DFT results

We ran vdW-DF3-opt1 on tetragonal BPSi₂ (I4̄2d) (P = 8 GPa) and found that its volume is 14.4 Å³ per atom. When Zr3Mo (Immm) is calculated with HSE06, the lowest optical phonon at the zone centre (negative if imaginary) is -30.64 cm⁻¹. We ran r²SCAN+D3(BJ)-ATM+SOC on ζ′-Au₅Sn (+1.5% uniaxial deformation along [0001]) and found that its calculated band gap is 0.00 eV. In the lab, unstrained Au5Sn (R32) shows a band gap of 0 eV (a metal, no gap). When tetragonal Li₂NaO₄V (I4̄2m) is calculated with PET-MAD-S 1.6 (machine-learned potential), the shear modulus (Hill average) is 27.81 GPa, the Young's modulus (Hill average) is 71.88 GPa, the elastic constant C11 is 137.4 GPa, the elastic constant C12 is 35.55 GPa, the elastic constant C13 is 50.75 GPa and the elastic constant C33 is 49.08 GPa. We ran r2SCAN on tetragonal MgNScZr₂ (P4/mmm) ((001)-plane biaxial strain: +2.4%) and found that its lattice constant a is 4.630 Å, its lattice constant c is 4.417 Å, its density is 4.660 g/cm³, its mean distance to the nearest neighbour is 2.449 Å, its shortest distance from Mg to its first shell of neighbours is 3.199 Å and its longest distance from Mg to its first shell of neighbours is 3.274 Å. We ran LDA on cubic AgCd₂Sn (F4̄3m) (remark: doubtful: the cell is unstable against strain in DFT) and found that its elastic constant C11 is 57.75 GPa, its elastic constant C12 is 85.33 GPa and its elastic constant C44 is -1.30 GPa. When hexagonal BrHIY (P6₃mc) (-1% uniaxial deformation along [0001]) is calculated with PET-OMAD-S+D3(BJ) (machine-learned potential), the lowest optical phonon at the zone centre (negative if imaginary) is 19.76 cm⁻¹. When hexagonal LaPt₅ (P6/mmm) is calculated with PBEsol+SOC, the calculated band gap is 0.00 eV. Experiment gives it a band gap of 0 eV (CaCu5 type, a metal, no gap). We ran HSE06+D3(BJ) on trigonal S₅Te₃Ti₄ (P3m1) (+2.4% uniaxial deformation along [112̄0]) and found that its density of states within about 0.4 eV of the Fermi level is 0.310 states/eV per atom, its energy relative to the unstrained cell is 3.417 meV/atom and its uniaxial stress, positive in tension is 2.545 GPa. We ran r2SCAN on CaAg2TiS4 (I-4) and found that its volume is 24.6 Å³ per atom. When orthorhombic B₂MoSc (Amm2) is calculated with LDA, the formation energy is -0.65 eV per atom. We ran r2SCAN on trigonal Ca₂LuS₃ (P3̄m1) and found that its volume is 21.5 Å³ per atom. When trigonal AlInP₂ (P3m1) ((0001)-plane biaxial strain: -1.5%) is calculated with DD-RSH-CAM, the calculated band gap is 2.08 eV. Experimentally, Al0.5In0.5P (alloy, F-43m) has a smallest direct gap of 2.69 eV (film, 5 K). When trigonal CdPbSSe (P3m1) (at the lattice parameters of CdHgSSe) is calculated with HSE06, the calculated smallest direct gap is 1.809 eV. We ran PET-OMAD-S (machine-learned potential) on delafossite CuLaO₂ (R3̄m) ((0001)-plane biaxial strain: +1.2%) and found that its energy relative to the unstrained cell is 2.915 meV/atom and its mean in-plane stress, positive in tension is 2.132 GPa. We ran LDA on orthorhombic BiFe₂O₈Sb (Immm) (uniaxial [100] strain of +2.4%, laterally clamped) and found that its calculated band gap is 0.00 eV.